Computed values

DFT-PBEsol gives WZ gallium(III) arsenide a cell parameter a of 3.990 Å and a unit-cell edge length c of 6.575 Å. When it is measured, a = 3.989, c = 6.564 Å (powder). DFT-PBE gives Sc-site Hf (Hf(Sc)) in thortveitite (scandium pyrosilicate) (sublattice concentration 1/6) (remark: doubtful: the moment doesn't fit the electron count, so bands are partly filled on this k-mesh) a net spin magnetic moment per cell of 0.852 μ_B and a max. atomic spin moment ms of 0.148 μ_B. DFT (LDA) predicts that a neutral Se-on-S antisite in Cd2SSe (Pmn21) (32-atom cell, from the pure elements) has an E_form of 0.29 eV. WC gives a slab cut parallel to the (110) plane of cobalt disilicide (with a thickness of about 10 Å) an electron work function of 4.68 eV. DFT-PBEsol gives YTi2Si2 (P-3m1, trigonal) a DOS within ~0.4 eV of EF of 0.864 states/eV per atom, a spin polarisation in the vicinity of the Fermi level of 3.22 % and a max. atomic spin moment ms of 0.545 μ_B. DFT-PBEsol gives a slab cut parallel to the (100) plane of SrCdGeTe4 (thickness: approx. 13 Å, indexing: ordered cell) a calculated bandgap energy of 0.58 eV. DFT-PBEsol predicts that Mg2TiSiO6 (R3, rhombohedral) has an enthalpy of formation of -2.92 eV atom⁻¹. DFT (LDA) predicts that neutral antisite Ta on the Mo sublattice (Ta(Mo)) (next to 6 Te) in TaMo3S6Te2 (P-6m2, hexagonal) (36-atom supercell, referenced to the pure elements) (remark: doubtful: it includes the strain energy of another functional's geometry) has an E_form of 0.02 eV. DFT-PBEsol gives Ga2AlN3(11-20) (P3m1, trigonal) (6.3 Å thick film) a surface formation energy of 2.07 J m-2. rev-vdW-DF2 gives Y3InN4 (Pm-3m, cubic) an YN–InN mixing energy (Fm-3m endmembers as reference) of 20.53 meV/atom. SevenNet-l3i5 (machine-learned potential) gives MnCoB2(100) (Pmn21, orthorhombic) (4.5 Å thick film) a surface formation energy of 2.88 J m-2. DFT-PBEsol gives Se-site P (P(Se)) (next to 1 Cd and 3 Mg) in ordered Mg0.5Cd0.5Se (P3m1, trigonal) (x_P = 25%) (remark: doubtful) a net spin magnetic moment per cell of 0.150 μ_B and a max. atomic spin moment ms of 0.121 μ_B. r²SCAN+D3(BJ)-ATM gives a (110) slab of vacancy-ordered double perovskite cesium hexabromoplatinate(IV) (15.0 Å thick film) a surface formation energy of 0.19 J m-2. DFT-PBE predicts that Mg-site Al (Al(Mg)) (4-fold site) in inverse spinel dimagnesium titanate (Imma, orthorhombic) (sublattice concentration 1/8) has a cell parameter a of 5.990 Å, a unit cell dimension b of 5.942 Å, a unit-cell edge length c of 8.506 Å, a doped-site bond distance d_avg, averaged over the 4 nearest neighbours of 1.829 Å and a volumetric strain based on volume per atom of -1.602 %. DFT-PBE gives C substituting for N in a sheet of BN (6.25% C) a CBM depth below vacuum of 4.85 eV. DFT-r2SCAN predicts that NiCoO2 (R-3m, rhombohedral) has an average vF of 4.144 10⁵ m/s. DFT-PBE predicts that O-site P (P(O)) in cuprite (dicopper oxide) (sublattice concentration 1/8) (remark: doubtful) has a net spin magnetic moment per cell of 0.099 μ_B and a max. atomic spin moment ms of 0.006 μ_B. DFT-PBE gives ordered AlP0.75Sb0.25 (Cm, monoclinic) a ρ of 2.923 g/cc, an average nearest-neighbor distance ⟨dNN⟩ of 2.415 Å, a cell parameter a of 13.32 Å, a unit cell dimension b of 4.016 Å, a unit-cell edge length c of 6.960 Å and a cell angle beta (conventional cell) of 100.0 degrees. WC predicts that elemental iron (Fm-3m, cubic) (remark: doubtful) has a DOS within ~0.2 eV of EF of 1.603 states/eV per atom and an average vF of 3.790 10⁵ m/s. DFT-PBEsol predicts that ordered Mg0.25Cd0.75O (P3m1, trigonal) (remark: doubtful: the cell and its end members may not have kept one structure) has a CdO–MgO mixing energy (P63mc endmembers as reference) of 34.81 meV/atom. DFT-PBEsol gives Al3As2Sb(100) (Imm2, orthorhombic) (6.2 Å thick film) an IP of 5.22 eV. DFT-PBE gives body-centered cubic tantalum metal(110) (13.9 Å thick film) a surface formation energy of 2.34 J m-2. As measured, Ta (Im-3m) has a mean surface energy of 2.5 J/m² (at the melting point). DFT-PBEsol predicts that ordered CsCd0.5Hg0.5Cl3 (Fm-3m, cubic) (remark: doubtful) has a hole effective mass mh* harmonically averaged over directions of 0.516 m0. DFT-PBE predicts that the (11-20) surface of PbGeSi4 (P3m1) (8.1 Å film) has a surface formation energy of 0.84 J m-2. DFT-PBE gives In3AsP2 (P4mm) a N(EF) of 0.370 states/eV per atom. DFT-PBE gives ordered W0.5Mo0.5N (Imm2, orthorhombic) a DOS within ~0.2 eV of EF of 0.532 states/eV per atom and an average vF of 5.775 10⁵ m/s. HSEsol predicts that ZnI2O6 (P3) has a calculated largest gap near EF of 4.270 eV and a calculated HOMO-LUMO gap of 4.270 eV. As measured, ZnI2O6 (P21) has a band gap of 3.9 eV (powder, optical absorption edge). SevenNet-0 (machine-learned potential) predicts that Ca3Ag3AsP2 (P-6) has an enthalpy of formation of -0.76 eV atom⁻¹. DFT-PBEsol gives CsRbAl2As2O7 (Imm2, orthorhombic) an enthalpy of formation of -2.18 eV atom⁻¹. PET-OMat-S (machine-learned potential) gives a neutral Si vacancy in β-Si3N4 (P63/m) (28-atom cell, Si-rich) an E_form of 11.24 eV. r²SCAN+SOC gives Si-site Al (Al(Si)) (next to 2 Ge, 3 Si and 5 W) in W3Ge2Si4 (C2/m, monoclinic) (sublattice concentration 1/12) (remark: doubtful: it includes the strain energy of another functional's geometry) a ΔE_sub of -0.07 eV. MEAM (force field) gives Fe4Co (C2/m, monoclinic) a volume of 11.7 A^3/atom.